Calculated properties

According to DFT-PBEsol, the (001) face of NaCl-type yttrium bismuthide (15.6 Å film) has an E_surf of 0.58 J/m^2. According to DFT-PBE, the (110) surface of B2 NiMn in Pm-3m (10.3 Å film) has an average nearest-neighbor distance of 2.483 Å, a slab thickness between the outermost nuclei of 8.350 Å and a minimum distance between any two atoms of 2.416 Å. According to DFT-PBE, the (010) surface of PtGe2 in Pnnm (12.4 Å film) has an electronic density of states near the Fermi level (within about 0.2 eV) of 0.466 states/eV per atom. According to DFT (LDA), a two-dimensional crystal of WSTe in R3m (1 layer) (remark: doubtful) has an ionisation energy of 6.03 eV. At the DFT-PBEsol level, the (001) surface of rock-salt AgCl in Fm-3m (8.2 Å film) shows an E_surf of 0.21 J/m^2. At the DFT-PBEsol level, a neutral vacancy on the Ti sublattice in ZrTiN₂ in P4/mmm (32-atom cell) shows an electronic density of states near the Fermi level (within about 0.4 eV) of 0.396 states/eV per atom. According to DFT-r2SCAN, an Al dopant on a Ni site in BaNiS₂ in P4/nmm (25% Al) has an electronic density of states near the Fermi level (within about 0.4 eV) of 0.234 states/eV per atom, a spin polarisation in the vicinity of the Fermi level of -42.08 %, a net spin magnetization integrated over the cell of 3.729 μB and a largest on-site spin moment of 1.087 μB. As measured, bulk CuAl0.5Ga0.5O2 (alloy, R-3m) has a band gap of 2.84 eV (optical absorption). According to HSEsol, the (001) face of Cu₂GaAlO₄ in Pnnm (7.3 Å film) has a calculated band gap of 2.44 eV. According to DFT-PBE, neutral antisite As on the P sublattice (next to 4 Al) in Al₇GaP₄As₄ in Pmm2 (32-atom cell, from the pure elements) has a formation enthalpy of 0.27 eV. Measurements on bulk GaAs0.6P0.4 (alloy, F-43m) find a band gap of 1.91 eV (300 K). According to DFT-r2SCAN, the (100) face of Ga₅P₂As₃ in Imm2 (7.9 Å film) (remark: doubtful: the k-points may have missed a band edge, or a crossing of bands) has a calculated band gap of 1.41 eV. Experiment gives GaAlO3 (alloy, R-3c) a band gap of 6.45 eV (film, XPS energy-loss onset). At the DFT-PBEsol level, the (0001) face of GaAlO₃ in R3̄ (13.4 Å film) shows a calculated direct gap Eg,dir of 3.534 eV. At the revPBE level, BaPbLaPO6 in F-43m (remark: doubtful) shows a hole conductivity effective mass (directional harmonic mean) of 1.986 m₀. When In0.5Al0.5P (zincblende random alloy, F-43m) is measured, the smallest direct gap is 2.6 eV (film, low-temperature optical absorption). At the HSE06@PBE level, the (11-20) surface of CuPt-ordered InAlP2 in R3m (10.1 Å film) shows a calculated band gap of 1.78 eV. Measurements on MgZnO2 (alloy, P63mc) find a band gap of 4.5 eV (film). At the DFT-HSE06 level, MgZnO₂ in R3m shows a calculated band gap of 3.39 eV. At the r²SCAN+D3(BJ) level, a N dopant on a C site (site 2 of 8) in GeSi₇C₈ in R3m (4.17% N) (remark: doubtful) shows a calculated widest band gap in the vicinity of the Fermi level of 1.616 eV. According to vdW-DF, a two-dimensional crystal of SiGe₃H (with Cl for the outermost H) has an electron affinity χ of 5.41 eV.